RuPb2O4 [I4/mmm, No. 139]
functional: revPBE
remark: doubtful: it includes the strain energy of another functional's geometry
energy of formation: -0.80 eV per atom

SnMn3N [R-3m, No. 166]
functional: MACE-MPA-0 (machine-learned potential)
remark: doubtful
energy of formation: -0.22 eV per atom

FeNi3 [R-3m, No. 166], +1.5% equibiaxial strain in (0001)
functional: PW91
net moment: 1.14 μB per atom
experiment: unstrained FeNi3 (Pm-3m): saturation moment per atom = 1.183 μB (magnetic induction)

TaSbO5 [I4mm, No. 107], under 2.5 GPa
functional: PBE
calculated band gap: 1.90 eV

PFeNi2O6 [R3]
functional: MACE-MPA-0 (machine-learned potential)
bulk modulus: 210 GPa

delafossite copper indium oxide [R-3m, No. 166], +2.25% equibiaxial strain in (11-20)
functional: PBEsol
lowest optical phonon at the zone centre (negative if imaginary): 123.5 cm⁻¹

Nb5TiC5 [Cm, No. 8]
functional: PET-OMat-S (machine-learned potential)
bulk modulus: 228 GPa

silver indium tungstate [P2, No. 3]
functional: PET-OMAD-S+D3(BJ) (machine-learned potential)
volume: 12.1 Å³ per atom
experiment: AgInW2O8 (P2/c): volume = 12.95 Å³/atom (diffraction)